| Formula | Space group | System | Method | Remark | Computed band gap [eV] | observed |
|---|---|---|---|---|---|---|
| Tl6OSe2 | P-3m1 | - | HSE06 | - | 0.78 | - |
| Ni2PbGa2 | No. 194 | - | HSE06 | - | 0.00 | - |
| Ti3MoSi4 | No. 6 | biaxially strained by -4.5% in the (001) plane, cell otherwise fixed | PBEsol | - | 0.00 | - |
| ZnTa2O6 | P42/mnm | +1% biaxial strain in the (100) plane | B3PW91 | - | 4.66 | unstrained ZnTa2O6 (Pbcn): band gap 4.36 eV |
| C4H12Cl2CoN20 | No. 104 | external pressure of 4 GPa | DD-RSH-CAM | - | 6.37 | - |
| caesium niobate (CsNbO3) | No. 160 | - | MN15 | - | 6.42 | - |
| Nb5Mn | No. 123 | +2% [100] uniaxial strain | PBEsol | - | 0.00 | - |
| SrAl2P2 | P63/mmc | - | TM | - | 0.18 | - |
| MnGeI4 | C2/m | - | r2SCANh | - | 2.98 | - |
| 1T-molybdenum diselenide | - | - | HSE06+D3(BJ) | - | 0.00 | MoSe2 (2H, P63/mmc): band gap 1.1 eV (indirect) |
| Na2ZnGeTe4 | I-4 | - | HSE06 | - | 1.93 | - |
| Cu7Au2 | No. 162 | - | r2SCAN | - | 0.00 | - |
| Mg2CdS2Te | No. 36 | +1.5% (001) biaxial strain | HSE06 | - | 2.96 | - |
| orthorhombic SrCuO2 | - | -2% [010] uniaxial strain | HISS | doubtful | 1.53 | unstrained SrCuO2 (Cmcm): band gap 1.42 eV (single crystal, 300 K, polarized absorption) |
| Ti3Mo4 | No. 139 | -1.6% (001) biaxial strain | HSE06 | - | 0.00 | - |
| Hg2Zn3Se4Te | No. 160 | external pressure of 2 GPa | HSE06 | - | 0.76 | - |
| TeAsCl | No. 156 | - | GW (G0W0 from r2SCAN) | - | 1.87 | - |
| carbon dioxide phase I | - | - | rVV10 | - | 6.45 | - |
| Ba2PtNiSb2 | No. 187 | - | PBEsol+DMFT | - | 0.00 | - |
| CH6F6N3As | No. 166 | external pressure of 3 GPa | rVV10 | doubtful: two programs disagree under rVV10 | 2.14 | - |
| CdS | P3m1 | - | HSE06 | - | 2.15 | CdS (P63mc): band gap 2.42 eV |
| SC16 gallium(III) arsenide | - | -3% [111] uniaxial strain | HSE06 | - | 0.00 | unstrained GaAs (sphalerite, F-43m): band gap 1.43 eV (at Γ) |
| C7H5P | Pc | at 0.5 GPa | HSE06+D3 | - | 3.63 | - |
| AgHgS | Ima2 | - | TPSSh | - | 1.57 | - |
| Ga5NPAs3 | No. 8 | external pressure of 2 GPa | HSE06 | - | 0.78 | - |
| Mg2InAl2 | P2/m | - | HSEsol+SOC | - | 0.00 | - |
| α-molybdic oxide | - | +0.8% (010) biaxial strain | HSE06 | - | 3.36 | unstrained MoO3 (Pnma): band gap 2.9 eV |
| Hf2Co2SiGe3 | Amm2 | - | LDA | - | 0.00 | - |
| LaNi2TaO6 | No. 146 | - | HSE06 | - | 4.66 | - |
| Co3CuAl2 | No. 8 | - | PBEsol | - | 0.00 | - |
| NaLi2CrF6 | No. 148 | using the NaLi2MoF6 cell parameters | HSE06 | - | 5.95 | - |
| YAlCl6 | No. 5 | - | rev-vdW-DF2 | - | 4.36 | - |